Computed values

tetragonal Ga2AlP3 in I-4m2, tetragonal, +1% biaxial strain in the (110) plane / PBEsol / strain energy: 1.579 meV/atom / average in-plane stress (tensile positive): 1.316 GPa
monoclinic ordered AlP0.625As0.375 in Pm, monoclinic / PBE / ρ_calc: 2.833 g/cm³ / mean nearest-neighbor separation: 2.400 Å / a-axis length: 6.832 Å / unit cell dimension b: 3.945 Å / unit cell dimension c: 12.95 Å / β (conventional cell): 90.00 degrees
cubic copper peroxide (CuO2) in Fd-3m, cubic, at 2 GPa / PBE+U / electronic DOS in a window of about ±0.4 eV centered on the Fermi energy: 0.748 states/eV per atom / spin polarization ratio near the Fermi energy: 76.66 % / maximum local spin moment: 0.473 Bohr magnetons
trigonal LiCuVF6 in P321, trigonal / r2SCAN / net magnetization: 0.11 Bohr magnetons per atom
tetragonal RuCoAl2 in I4/mmm, tetragonal, +2% uniaxial strain along [100] / PBE / computed energy gap: 0.00 eV
rhombohedral MnFe3 in R-3m, rhombohedral / AM05 (remark: doubtful: it includes the strain energy of another functional's geometry) / formation energy from the elements: 0.06 eV per atom
ZnPtF6 in R-3 / PBE / mean atomic volume: 13.3 Å³/atom; vs measured: volume 12.37 Å³/atom (diffraction)
rhombohedral PbGe2C in R3m, rhombohedral, +1.6% biaxial strain in the (11-20) plane, other dimensions held / LDA / electronic DOS in a window of about ±0.2 eV centered on the Fermi energy: 0.074 states/eV per atom / strain energy: 6.349 meV/atom / average in-plane stress (tensile positive): 3.099 GPa
trigonal Sc3C2F in P-3m1, trigonal, P-3m1 order with 33% unlike pairs / r2SCAN / a-axis length: 3.337 Å / unit cell dimension c: 8.232 Å / ρ_calc: 3.721 g/cm³ / mean nearest-neighbor separation: 2.281 Å
monoclinic Cd3HgZn2Te6 in Cm, monoclinic / Stillinger-Weber (force field) / lowest zone-center optical phonon frequency (negative if imaginary): 44.71 1/cm
Bi2O2Te in I4/mmm / PET-MAD-S 1.6 (machine-learned potential) / mean atomic volume: 20.3 Å³/atom
trigonal Li3In2 in P-3m1, trigonal, on the lattice of Au3In2 / vdW-DF-cx (remark: doubtful) / electronic DOS in a window of about ±0.2 eV centered on the Fermi energy: 0.324 states/eV per atom